DFT results

Task: estimate the HISS+SOC result for trigonal SrSnP2O8 (space group P-3).
Answer: volume 12.9 Å³/atom
In experiments on SrSnP2O8 (C2/c), the volume is 13.23 Å³/atom (293 K, diffraction).

Task: estimate the TM result for tetragonal Si3Ge2Sn (space group I-4m2) (under 2 GPa).
Answer: volume 22.1 Å³/atom

Q: What does HISS give for VAu7 (space group Fm-3m)?
A: The volume is 17.6 Å³/atom.

Q: What does SG4 give for Cu3Rh (space group Immm)?
A: The volume is 12.0 Å³/atom.

Task: estimate the LAK result for cubic MgTaIr2 (space group Fm-3m).
Answer: volume 15.8 Å³/atom

Q: What does rVV10 give for trigonal Mg2Sc2S2Se3 (space group P-3m1)?
A: The volume is 25.0 Å³/atom.

Task: estimate the HSE06 result for tetragonal AuCu2PSe4 (space group I-42m).
Answer: volume 21.8 Å³/atom

Task: estimate the mBEEF result for trigonal AlBP2 (space group P3m1) (under 5 GPa).
Answer: volume 15.2 Å³/atom

Q: What does LDA give for trigonal TiAs2O6Br2 (space group P-3)?
A: The volume is 16.0 Å³/atom.

Task: estimate the PBEsol result for rhombohedral MgHg2Zn2Te5 (space group R3m).
Answer: volume 31.6 Å³/atom

Task: estimate the LDA result for tetragonal MgGa2SnN4 (space group I-42m).
Answer: volume 12.3 Å³/atom

Task: estimate the rVV10 result for N2SeS2O2 (space group C2/c) (at 1.5 GPa).
Answer: volume 16.3 Å³/atom

Task: estimate the PBEsol result for tetragonal GdMnFeSi2 (space group I-4m2).
Answer: volume 15.0 Å³/atom

Task: estimate the HSE06 result for orthorhombic CdPbGeO4 (space group Pmc21) ((100)-plane biaxial strain: -0.8%).
Answer: volume 13.8 Å³/atom

Task: estimate the r2SCAN+D3(BJ) result for Al4TeSe2S (space group Pm).
Answer: volume 26.0 Å³/atom

Q: What does PET-OMAD-S (machine-learned potential) give for HfV2TaC4 (space group Pmm2)?
A: The volume is 10.2 Å³/atom.

Q: What does PBEsol give for In3SbTe2 (space group I4/mmm)?
A: The volume is 28.5 Å³/atom.

Q: What does PBEsol give for CuAl2PSe2 (space group I-4m2)?
A: The volume is 21.0 Å³/atom.

Task: estimate the LDA result for monoclinic CaCdAg4S4 (space group C2/m).
Answer: volume 18.9 Å³/atom

Task: estimate the r2SCAN+rVV10 result for Cu2InGaSe2Te2 (space group C2) (-1.5% biaxial strain in the (001) plane).
Answer: volume 25.1 Å³/atom

Q: What does rVV10 give for monoclinic ordered In1.5Al0.5S3 (space group Cm)?
A: The volume is 23.3 Å³/atom.

Task: estimate the PBEsol result for monoclinic VPt2Ni2 (space group C2/m).
Answer: volume 12.7 Å³/atom

Q: What does LDA give for monoclinic Na2HgBr3Cl (space group Cm)?
A: The volume is 26.6 Å³/atom.

Q: What does HSE06 give for LiRuF6 (space group P312) (-1.2% biaxial strain in the (0001) plane)?
A: The volume is 12.1 Å³/atom.

Task: estimate the r2SCAN+rVV10 result for tetragonal In2GaF5 (space group I4mm) (uniaxially strained by +1% along [110]).
Answer: volume 18.9 Å³/atom

Q: What does GAM give for hexagonal SrGaSi (space group P-6m2)?
A: The volume is 24.5 Å³/atom.

Q: What does PBEsol give for tetragonal YSc2InN4 (space group P4mm)?
A: The volume is 12.4 Å³/atom.

Q: What does LDA give for cubic HfScZnGa (space group F-43m)?
A: The volume is 17.0 Å³/atom.

Q: What does PET-OMAD-S (machine-learned potential) give for rhombohedral Ga3Al2N4P (space group R3m) ((10-10)-plane biaxial strain: +1%)?
A: The volume is 12.6 Å³/atom.

Q: What does LAK give for Os2B3 (space group P63/mmc)?
A: The volume is 9.7 Å³/atom.

Task: estimate the rigid-ion Morse (force field) result for tetragonal Li2O (space group P42/mnm) (uniaxially strained by -0.75% along [100]).
Answer: volume 9.9 Å³/atom
Measurements on unstrained Li2O (Fm-3m) find a volume of 8.19 Å³/atom (diffraction).

Q: What does HSE06 give for VTaC (space group P21/m)?
A: The volume is 12.3 Å³/atom.